Calculated properties

PBEsol0 predicts that WMoS3Se (P3m1) has a theoretical energy gap of 1.93 eV.

SevenNet-l3i5+D3(BJ) (machine-learned potential) predicts that KLiTa2O6 (R3) has a second-order elastic constant C11 of 166.8 GPa, a second-order elastic constant C12 of 19.48 GPa, a second-order elastic constant C13 of 42.60 GPa, a second-order elastic constant C33 of 205.9 GPa and a second-order elastic constant C44 of -16.13 GPa.

r2SCAN+rVV10 predicts that monoclinic indium(II) selenide (remark: doubtful: it includes the strain energy of another functional's geometry) has an energy difference ΔE with respect to the P-6m2 phase of 16.97 meV/atom.

LAK gives Zr3C2 (P63/mmc) an electronic DOS in a window of about ±0.2 eV centered on the Fermi energy of 0.233 states/eV per atom.

r2SCAN gives a sheet of ZrPtS3Se a theoretical Eg^dir of 1.476 eV.

AM05 predicts that indium pyrosilicate (In2Si2O7) (C2/m) has an effective mass of electrons of 0.35 mₑ.

EAM (force field) gives eta2-AlCu (C2/m) (under uniaxial strain of +1.6% in the [100] direction) a V/N of 13.5 Å^3/atom. As measured, unstrained AlCu (C2/m) has a volume of 14.03 Å³/atom (diffraction).

PBEsol gives PtCo2NiB4 (Pm) ((100) plane strained biaxially by -1%) an electronic DOS in a window of about ±0.2 eV centered on the Fermi energy of 0.524 states/eV per atom, a strain energy per atom of 2.119 meV/atom and an average of the two in-plane principal stresses (tension taken as positive) of -3.998 GPa.

revPBE gives Co (Fm-3m) a net spin moment of 1.67 μB/atom. As measured, it has a saturation moment per atom of 1.7 μB (fcc, bulk phase value).

r2SCAN predicts that B2NP (R3m) has an effective mass of electrons of 0.40 mₑ.

rev-vdW-DF2 gives Sb2O3 (Fd-3m) a V/N of 17.1 Å^3/atom. In the lab, it shows a volume of 17.17 Å³/atom (diffraction).

HSE06@PBE gives InAlSe3 (C2/m) a theoretical energy gap of 0.86 eV.

SevenNet-l3i5 (machine-learned potential) predicts that Ba2LaTaO6 (C2/m) has a V/N of 16.6 Å^3/atom.

GW (G₀W₀@PBE) predicts that CsAuSe (Cmcm) (under uniaxial strain of +3.6% in the [100] direction) has a theoretical energy gap of 3.08 eV.

SCAN predicts that Sn4C3Ge (Pmm2) (remark: doubtful: it includes the strain energy of another functional's geometry) has a heat of formation of 0.93 eV atom⁻¹.

PBEsol predicts that a 2D sheet of Sb2Ge3O9 (in-plane uniaxial ε = +1.5%, ⊥ shortest lattice translation, other dimensions kept constant) has a strain energy per atom of 0.369 meV/atom and a 2D uniaxial stress σ (positive in tension) of 0.296 N/m.

GW (G₀W₀@PBE) gives B3 zinc monoxide ((111) plane strained biaxially by +2%) a theoretical Eg^dir of 1.521 eV. When unstrained ZnO (zinc blende, F-43m) is measured, the band gap is 3.27 eV.

PBE+D3(BJ) predicts that Hf3V2S2Se8 (P3m1) (under uniaxial strain of +1.6% in the [1-100] direction) has a strain averaged over the two transverse directions of -0.352 %.

PBE gives CsCl-type MnHg (remark: not the ground state) a net spin moment of 1.90 μB/atom.

PET-OMat-S (machine-learned potential) predicts that D03-ordered triiron aluminide (under 2.5 GPa) has a frequency of the lowest Γ-point optical mode (negative values denote imaginary frequencies) of 210.3 cm-1.

r2SCAN gives Zr4Se3S (Pm-3m) a bulk modulus B0 of 121 GPa.

r2SCAN gives Sc3InGaN5 (Cm) an effective mass of electrons of 0.47 mₑ.

PBE predicts that LiNbS3 (R3c) (remark: doubtful: the result may have an error that comes from the set-up or the analysis) has an effective mass of electrons of 0.63 mₑ.

PBE gives β-PbO2 (P42/mnm) (-3% uniaxial strain along [001]) a length of lattice vector a of 5.154 Å, a cell parameter along the c axis of 3.340 Å, a crystallographic density Dx of 8.952 g cm⁻³, a mean distance to the closest neighbouring atom of 2.181 Å, a minimum first-shell coordination distance d_min of O of 2.181 Å and a longest O–X distance (X = first-shell neighbor) of 2.242 Å. When unstrained PbO2 (P42/mnm) is measured, the density is 9.4 g/cm³ (298 K). When unstrained PbO2 (plattnerite, P42/mnm) is measured, a = 4.952, c = 3.386 Å.